DFT results

Calculations on AsO4Ta (Cmmm) with GGA-PBEsol yield a cell volume per atom of 12.0 A^3/atom.
Calculations on HgI (F-43m) with r2SCAN+D3(BJ) yield a cell volume per atom of 46.0 A^3/atom. In experiments on HgI (I4/mmm), the volume is 34.92 Å³/atom (150 K, diffraction).